- AgNbHf in I4mm, on the lattice of HfZrAg: MACE-MPA-0 (machine-learned potential) bulk modulus 75 GPa
- NiRhCo₆ in Pmm2: LDA (VWN) total magnetic moment per atom 1.35 μB/atom
- C₁₄H₁₈Br₂N₂Pd in P1̄, at 6 GPa: r2SCAN+D3(BJ) a 6.497 Å, lattice parameter b 7.378 Å, lattice parameter c 7.695 Å, ρ 2.687 g/cm3, average nearest-neighbor distance 1.223 Å, shortest center-to-vertex distance in the C coordination polyhedron 1.077 Å [expt.: C14H18Br2N2Pd (P-1): a = 7.746, b = 7.879, c = 7.913 Å (single crystal, 100 K, single-crystal X-ray diffraction, on the paper's own axes)]
- C₅H₉NSe₃S in P1: MACE-MPA-0+D3(BJ) (machine-learned potential) E_f -0.05 eV atom⁻¹
- CsCl-type TiNi, at 4 GPa: r²SCAN calculated band-gap energy 0.00 eV [expt.: TiNi (austenite, Pm-3m) at ambient pressure: band gap 0 eV (metallic, no gap)]
- TaK₃SeTe₃ in R3m, -1% uniaxial strain along [0001]: HSE06 calculated band-gap energy 2.07 eV
- Sn₂GaFe₃ in P6/mmm: PBEsol (remark: not the ground state) c13 59.79 GPa, c33 260.8 GPa, c44 61.92 GPa, maximum local spin moment 1.795 μB, local orbital moment on the most magnetic species 0.066 μB, Hill-averaged Poisson ratio 0.280
- BaCdBiBr in P4/nmm: vdW-DF-C09 bulk modulus 36 GPa
- NaTiSe4 in P21/c, +1% biaxial strain in the (010) plane: r2SCAN+D3(BJ) E_strained − E_unstrained 0.925 meV per atom, ⟨σ∥⟩ (tension positive) 0.623 GPa
- Pb3ZrTi2O9 in Cmmm, at 6 GPa: LAK (remark: doubtful) directionally averaged hole effective mass (harmonic mean) 0.524 m₀
- Mg2HfPb in P4/mmm: HISS electronic DOS in a window of about ±0.2 eV centered on the Fermi energy 0.334 states/eV per atom, average vF 7.601 10⁵ m/s
- Mn4Co8Sn3Si in R-3m: PBEsol atomic volume 12.3 Å3/atom
- C₂CuN₂Se₂ in C2/m: r²SCAN (remark: doubtful: it includes the strain energy of another functional's geometry) E_f 0.43 eV atom⁻¹
- GaBN₂ in P6̄m2: PET-OMat-S (machine-learned potential) (remark: doubtful: it includes the strain energy of another functional's geometry) E_f 0.11 eV atom⁻¹
- La2CrAlO6 in P4/mmm: PBEsol (remark: not the ground state) bulk modulus 207 GPa
- SnCdCu₂Te₄ in Ama2: r²SCAN atomic volume 30.2 Å3/atom
- SnInO₃ in P3̄1m, -0.8% biaxial strain in the (0001) plane: r²SCAN atomic volume 17.1 Å3/atom
- ScHg₂RbTe₄ in I222: PET-OMAD-S+D3(BJ) (machine-learned potential) E_f -0.50 eV atom⁻¹
- NaLaBaS₃ in Cmcm: r²SCAN E_f -2.12 eV atom⁻¹
- Rh₂SrSiGe in P4/nmm: PBEsol bulk modulus 127 GPa
- Ti3AuIn2 in P4/mmm, +1.5% biaxial strain in the (001) plane: r²SCAN atomic volume 18.5 Å3/atom
- ZnGeSe in P3m1: OFR2 atomic volume 19.1 Å3/atom
- Al₂Ba₂O₅ in P4/mmm, at 20 GPa: HSE06 calculated direct gap Eg,dir 2.618 eV
- Sc2MnCo3 in P-3m1, on the lattice of Sc2MnRh3: mBEEF total magnetic moment per atom 0.96 μB/atom